Q: What does DFT-PBEsol give for Ta₃TiMn₈Al₄ (Pm-3m)?
A: The formation energy from the elements is -0.32 eV/atom.

Q: What does rev-vdW-DF2 give for an InAl₂As₃(100) slab (Pmn2₁) (4.1 Å film)?
A: The E_vac − E_VBM is 5.46 eV.

Task: estimate the SG4 result for Ni5Pd3Au6Al2 (C2) (remark: doubtful: the average over energy may be far from the value at the Fermi level itself, and can even change the other way).
Answer: electronic density of states near the Fermi level (within about 0.4 eV) 0.763 states/eV per atom

Task: estimate the DFT (LDA) result for an AgSnSb(110) slab (F-43m) (4.8 Å film) (remark: doubtful).
Answer: vacuum work function 4.63 eV

Experiment gives Mo3Sn (Pm-3n) a = 5.094 Å.
Task: estimate the DFT-r2SCAN result for A15 Mo₃Sn (Pm-3n).
Answer: unit-cell edge length a 5.093 Å

Q: What does MACE-MPA-0 (machine-learned potential) give for SrPb2Te2Se (C2/m)?
A: The bulk modulus K is 38 GPa.

Q: What does DFT (LDA) give for a 2D sheet of VSnPtSe₆ (Cm) (1 layer) (remark: doubtful)?
A: The E_vac − E_VBM is 5.29 eV.

Task: estimate the DFT (LDA) result for Rh6NiAl5 (Cmmm) (remark: doubtful: it includes the strain energy of another functional's geometry).
Answer: formation energy from the elements -0.93 eV/atom

In experiments on TiO2 (anatase, I41/amd), the electron mass is 1 m_e (single crystal).
Task: estimate the revTPSS result for rutile TiO₂ (P4₂/mnm) (remark: doubtful).
Answer: electron effective mass m* 0.84 m0

Task: estimate the DFT-PBEsol result for Y₂PtTe (R-3m) (remark: without LO-TO splitting).
Answer: highest Γ-point phonon frequency 171 1/cm

Task: estimate the SevenNet-l3i5 (machine-learned potential) result for the (001) surface of MoCo2 (Cmcm) (6.1 Å film).
Answer: surface energy per unit area 2.85 J/m2

Task: estimate the DFT-HSE06 result for a neutral Sb-site vacancy (V_Sb) in half-Heusler ErPtSb (24-atom cell) (remark: doubtful: the run may have ended in a false, metastable or unconverged electronic or spin state).
Answer: electronic density of states near the Fermi level (within about 0.4 eV) 0.292 states/eV per atom, spin polarization around the Fermi energy -59.91 % and total magnetic moment per cell 24.23 Bohr magnetons

Q: What does WC give for a MgAg₄Al₂(0001) slab (R-3m) (13.9 Å film)?
A: The computed band-gap energy is 0.00 eV.

Q: What does vdW-DF3-opt2 give for δ-MoN (P63mc)?
A: The electronic density of states near the Fermi level (within about 0.4 eV) is 0.389 states/eV per atom.

Q: What does MACE-MPA-0 (machine-learned potential) give for ordered In₀.₈Ga₀.₂As₀.₈Sb₀.₂ (I-4m2)?
A: The minimum optical phonon frequency ω_min at the Γ point (imaginary modes negative) is 39.73 1/cm.

Task: estimate the DFT-PBEsol result for a neutral Ge vacancy in Sc6Ge2PS3 (C2/m) (36-atom cell, from the pure elements).
Answer: energy of formation 1.78 eV

Q: What does SG4 give for a BaInP(100) slab (Pnma) (15.2 Å film)?
A: The electronic density of states near the Fermi level (within about 0.2 eV) is 0.418 states/eV per atom.

Q: What does HSE12 give for a slab model of the (110) surface of WIr (about 8 Å thick ({100} on the underlying cubic axes), with Pt for the outermost Ir)?
A: The electronic density of states near the Fermi level (within about 0.2 eV) is 0.369 states/eV per atom.

Q: What does DFT-PBEsol give for a Zr₂Ti₄MoN₇(001) slab (C2/m) (13.5 Å film)?
A: The vacuum work function is 2.36 eV.

Task: estimate the optPBE-vdW result for LaAgGa₂In (F222).
Answer: atomic volume 22.6 A^3/atom

Q: What does DFT-HSE06 give for Ti-site Mn (Mn_Ti) in TiAl₂ (P6₃/mmc) (1 in 12) (remark: doubtful: the cells may be in different spin or electronic states, so their differences needn't come from the stated change)?
A: The electronic density of states near the Fermi level (within about 0.4 eV) is 0.235 states/eV per atom.

Q: What does HSE03 give for the (10-11) surface of Ta7Ir6 (R-3m) (13.4 Å film)?
A: The computed band-gap energy is 0.00 eV.

Q: What does TM give for a LaAu₄(001) slab (I4/mmm) (4.8 Å film) (remark: doubtful)?
A: The vacuum work function is 4.02 eV.

Task: estimate the AM05 result for a neutral As-site vacancy (V_As) in Cs₄Au₂AsBi (Amm2) (32-atom cell).
Answer: computed energy gap between occupied and unoccupied states 0.000 eV

Task: estimate the DFT-HSE06 result for a neutral P-site vacancy (V_P) (4-fold site) in Y₂Ni₄CuP₃ (P-4m2) (40-atom cell, from the pure elements) (remark: doubtful: it includes the strain energy of another functional's geometry).
Answer: energy of formation 3.80 eV

Q: What does PBEsol+D3 give for In-site Ge (Ge_In) (site 3 of 4) in ordered InTe₀.₂₅S₀.₇₅ (Pm) (6.25% Ge)?
A: The total magnetic moment per cell is 0.978 Bohr magnetons and the largest local magnetic moment (spin contribution) is 0.247 Bohr magnetons.

Task: estimate the PET-OMat-S (machine-learned potential) result for a LaZnAl(110) slab (C2/m) (11.8 Å film).
Answer: surface energy per unit area 1.18 J/m2

Task: estimate the r²SCAN+D3(BJ) result for a 2D sheet of ordered Hf₀.₅Ti₀.₅Se₁.₅Te₀.₅ (Pm) (2 layers).
Answer: mean nearest-neighbour distance 2.617 Å, distance between the outermost atomic planes 9.686 Å and average layer spacing d_avg 6.375 Å

Q: What does PET-MAD-S 1.6 (machine-learned potential) give for MoIr₆Ga (P4/mmm)?
A: The bulk modulus K is 264 GPa.

Task: estimate the DFT-HSE06 result for Hg-site Se (Se_Hg) in Cu₂HgSnTe₄ (I-42m) (1 in 4).
Answer: ΔE_sub 1.83 eV

Q: What does PET-OMat-S (machine-learned potential) give for InAuZrTe₃ (Cmcm) (remark: without LO-TO splitting)?
A: The highest Γ-point phonon frequency is 179 1/cm.

Task: estimate the HSE12s+SOC result for a BaMgAuZn(11-20) slab (R3m) (9.4 Å film).
Answer: vacuum work function 3.06 eV